First-principles data

Calculations on a sheet of 2H-WS2 (P63/mmc) (1 layer) with HSE06 hybrid DFT yield a computed minimum direct energy gap of 2.365 eV. When bulk WS2 (P63/mmc) is measured, the smallest direct gap is 1.97 eV (spectroscopic ellipsometry). With DFT (PBEsol), we obtain for a (11-20)-oriented Pb3S2Se surface (P-3m1, no. 164) (8.4 Å thick film) a computed minimum direct energy gap of 1.238 eV. With HSE06@PBE, we obtain for a sheet of InGaSe2 (P-3m1) (1 layer) a computed minimum direct energy gap of 2.428 eV. With HSE03, we obtain for a (11-20)-oriented Tl3Br2I surface (P-6m2, no. 187) (6.8 Å thick film) a computed minimum direct energy gap of 2.730 eV. Calculations on a sheet of ordered AlSe0.5S0.5 (R3m, no. 160) (layer count 3) with DFT-LDA yield a computed minimum direct energy gap of 2.308 eV. Calculations on γ-GaSe with r2SCAN+D4 yield a computed minimum direct energy gap of 1.478 eV. Experimentally, GaSe (R3m) has a band gap of 2.0 eV. Calculations on a (11-20)-oriented wurtzite CdS surface (8.2 Å thick film) with HSE06@PBE yield a computed minimum direct energy gap of 2.802 eV. Experiment gives bulk CdS (P63mc) a band gap of 2.4 eV (295 K). Calculations on the (110) surface of chalcopyrite AgGaS2 (I-42d) (12.0 Å film) with PBE0@PBE yield a computed minimum direct energy gap of 3.511 eV. Experimentally, bulk AgGaS2 (I-42d) has a band gap of 2.56 eV. Calculations on a (100)-oriented Ga3P2As surface (I-4m2, no. 119) (7.8 Å thick film) with SCAN yield a computed minimum direct energy gap of 1.787 eV. Calculations on a (0001)-oriented corundum-type In2O3 surface (R-3c, no. 167) (7.4 Å thick film) with PBE0@PBE yield a computed minimum direct energy gap of 3.556 eV. In the lab, bulk In2O3 (cubic, Ia-3) shows a band gap of 2.8 eV (direct). Calculations on Li2CaSiO4 (I-42m) with r2SCAN meta-GGA yield a computed minimum direct energy gap of 6.730 eV. Calculations on a (110)-oriented zircon-type BNbO4 surface (8.9 Å thick film) with PBE0@PBE yield a computed minimum direct energy gap of 5.370 eV.